crystal & space group & case & lab value & method & remark & result \\
\hline
Pd2Ni2GeSi3 & Pm & - & - & PBEsol & without LO-TO splitting & highest zone-center phonon 410 cm-1 \\
Al$_{2}$GaInP$_{4}$ & P$\bar{4}$m2, tetragonal & - & - & PBE & - & calculated band gap 1.61 eV \\
Ag3V5P6 & I-43m & - & - & PBE & - & calculated gap between filled and empty bands at the mesh's k-points, which can be wider than the band gap (0 if under 0.1 eV) 0.00 eV \\
Ga$_{4}$InSb$_{5}$ & I$\bar{4}$m2, tetragonal & - & - & PET-OMat-S (machine-learned potential) & - & volume 31.3 Å³/atom \\
TaRuBa$_{2}$O$_{6}$ & Fm$\bar{3}$m, cubic & - & - & SevenNet-l3i5 (machine-learned potential) & without LO-TO splitting & highest zone-center phonon 772 cm-1 \\
Sn$_{2}$CuAu & P$\bar{3}$m1, trigonal & +3% uniaxial deformation along [1$\bar{1}$00] & unstrained Sn2CuAu (P-3m1): a = 4.26, c = 5.269 Å (single crystal, X-ray diffraction) & PBEsol & - & lattice constant a 4.307 Å; lattice constant c 5.214 Å; density 10.12 g/cm³; mean distance to the nearest neighbour 2.666 Å; shortest distance from Cu to its first shell of neighbours 2.607 Å; longest distance from Cu to its first shell of neighbours 2.749 Å \\
C40 TaSi2 & P6422 & - & volume 14.47 Å³/atom (diffraction) & MACE-MPA-0 (machine-learned potential) & - & volume 14.5 Å³/atom \\
Ge5Si3 & Pmm2 & +0.75% uniaxial strain along [100] & - & HSE06@PBE & - & calculated band gap 0.96 eV \\